PET-OMat-S (machine-learned potential) gives AuMnSi in F-43m a volume of 18.1 Å³ per atom.
PBEsol gives ordered Hf0.5Zr0.5 in P-6m2 a volume of 22.0 Å³ per atom.
RPBE predicts that Pb2ZrRuO6 in Fm-3m has a volume of 13.8 Å³ per atom.
PET-OMat-S (machine-learned potential) predicts that Ga5AlP6 in P3m1 (-0.5% biaxial strain in the (0001) plane) has a volume of 20.7 Å³ per atom.
r²SCAN+D3(BJ) predicts that Sb2PI in P3m1 (at 1.5 gigapascals) has a volume of 27.4 Å³ per atom.
PBEsol gives B2 CaCd in Pm-3m a volume of 26.8 Å³ per atom.
PBEsol gives PdNiSi2 in P21/m (+1.5% (001) biaxial strain) a volume of 13.5 Å³ per atom.
PET-OMAD-S (machine-learned potential) predicts that hcp Re has a volume of 14.6 Å³ per atom. In experiments on it, the volume is 14.71 Å³/atom (diffraction).
EAM (force field) gives hcp Co in P63/mmc (+1.2% (0001) biaxial strain) a volume of 11.3 Å³ per atom. Experimentally, unstrained Co (P63/mmc) has a volume of 11.08 Å³/atom (diffraction).
AM05 gives InS in Pnnm (remark: doubtful: it relaxed to a cell whose proportions differ from the given one's by over 8%) a volume of 23.6 Å³ per atom. In the lab, InS (Pnnm) shows a volume of 23.29 Å³/atom (diffraction).
PBEsol gives RuNiAl2 in P4/mmm a volume of 12.5 Å³ per atom.
r2SCAN predicts that In3Te2S in P-3m1 (+0.75% (0001) biaxial strain) has a volume of 27.8 Å³ per atom.